Computed values

Formula  Space group  System  Method  Cell volume per atom [Å3/atom]  experiment
TiVCN  R3m  -  PET-OMAD-S (machine-learned potential)  9.1  -
stannic oxide (SnO2)  P6_322  -  PET-OMat-S (machine-learned potential)  24.7  SnO2 (P42/mnm): volume 11.92 Å³/atom (diffraction)
HgSiN2  Pna2_1  under 2.5 GPa pressure  revPBE+D3(BJ)  12.0  -
AlBe2N2Cl  P-6m2  -  SevenNet-l3i5+D3(BJ) (machine-learned potential)  9.0  -
Hg2Cd2STe3  Pm  -  Stillinger-Weber (force field)  31.4  -
scandium mononitride (ScN)  P6_3/mmc  -  DFT-r2SCAN  13.5  ScN (Fm-3m): volume 11.46 Å³/atom (diffraction)
TiHfSrBaO6  Pmmm  uniaxial strain ε = -1.5% along [001]  MACE-MPA-0 (machine-learned potential)  13.5  -
SnHfO4  Pmma  -  DFT-r2SCAN  20.3  -
ScBN2  P3m1  under 4 GPa pressure  PET-OMAD-S (machine-learned potential)  9.7  -
WNbS4  P-6m2  -  PBE+D3(BJ)  18.0  -
wurtzite cadmium telluride  -  -  Stillinger-Weber (force field)  34.0  CdTe (F-43m): volume 34.01 Å³/atom (diffraction)
YScInN3  P3m1  -  optB88-vdW  13.0  -